MgO₃Zn₂ (space group P3m1), iron replacing zinc (Fe(Zn)) (site 4 of 4), 25% Fe-doped by PBE+U (remark: doubtful: the moment doesn't fit the electron count, so bands are partly filled on this k-mesh) => net spin magnetic moment per cell 4.185 Bohr magnetons, highest spin moment of any atom 3.520 Bohr magnetons
BrCl₅Cr₂, two-dimensional structure by PET-OMat-S (machine-learned potential) => heat of formation -1.3 eV atom⁻¹
2H-AlCuO₂, mercury replacing aluminum (Hg(Al)), on 1 of 8 sublattice sites by DFT-HSE06 => calculated max. energy gap near EF 2.296 eV, calculated ε(lowest unoccupied) − ε(highest occupied) 0.000 eV, net spin magnetic moment per cell 0.999 Bohr magnetons, highest spin moment of any atom 0.115 Bohr magnetons
BiSbSe2Te (space group R3m) by PBE+D3(BJ) => me* 0.12 m_e
AuNaTe (space group P6₃/mmc), (112̄0)-oriented surface, 4.7 Å thick layer by HSEsol => calculated E_gap 1.2 eV
S₄SnZr (space group P2/m), two-dimensional structure, 2L by DFT-HSE06 => calculated minimum direct band gap 1.768 eV
InSbTe3 (space group R3m) by PBE+D3(BJ) => lattice parameter along the a axis 4.264 angstrom, c-axis lattice parameter 29.09 angstrom, density 6.735 g cm⁻³, average nearest-neighbor distance ⟨dNN⟩ 2.976 angstrom, average spacing between adjacent layers 9.696 angstrom
Pd (space group Fm-3m), (111) surface, 17.9 Å film by DFT (LDA) => mean density of states in a window of roughly ±0.2 eV centred on EF 2.200 states/eV per atom
Al₂GaIn (space group Pm) by PET-OMat-S (machine-learned potential) => Voigt–Reuss–Hill shear modulus 9.28 GPa, Young's modulus (Voigt–Reuss–Hill average) 26.22 GPa, Γ-point frequency of the computational cell's topmost phonon branch 264.3 1/cm
Pt₃SSe₅ (space group Cm), phosphorus replacing selenium (P(Se)) (site 5 of 5), on 1 of 15 sublattice sites by rev-vdW-DF2 => mean density of states in a window of roughly ±0.4 eV centred on EF 0.261 states/eV per atom
As₂Cs₂Si (space group Ibam) by DFT-PBEsol => lattice parameter along the a axis 7.544 angstrom, b-axis lattice constant 14.42 angstrom, c-axis lattice parameter 6.416 angstrom; vs measured: a = 7.571, b = 14.425, c = 6.42 Å (diffraction, on the paper's own axes)
quartz (O₂Si) (space group P3₂21), (0001)-oriented surface, 5.4 Å thick layer by DFT-PBE => conduction band minimum below the vacuum level 4.8 eV; vs measured: O2Si (amorphous): electron affinity = 0.9 eV (298 K)
karrooite (MgO₅Ti₂) (space group Cmcm), (001)-oriented surface, 5.1 Å thick layer by DFT-PBE => conduction band minimum below the vacuum level 3.3 eV
AsIn₂P (space group P3m1) by PET-OMat-S (machine-learned potential) => V/N 28 Å3/atom
InSc₂ (space group P6₃/mmc), (101̄0)-oriented surface, 17.3 Å thick layer by DFT-PBEsol => surface energy 1.4 J m-2
HfNTi (space group Cmmm), (100)-oriented surface, 13.9 Å thick layer by revPBE => electron work function 2.8 eV